Compound, Symmetry, Case, Theory, Result, experiment
InAlSe3 (11-20), "R3c, #161", 13.3 Å film, HSE06@PBE, electron affinity 4.81 eV, -
Ge2STe, Cm, "(010) surface, 8.0 Å film", DFT (PBEsol), electron affinity 4.11 eV, -
NiSi2, Fm-3m, -, DFT (LDA), volume 12.7 Å³ per atom, volume 13.17 Å³/atom (diffraction)
ZnNi3TiSiO8, R3m, -, DFT (PBE), largest spin moment on one atom 1.555 μB, -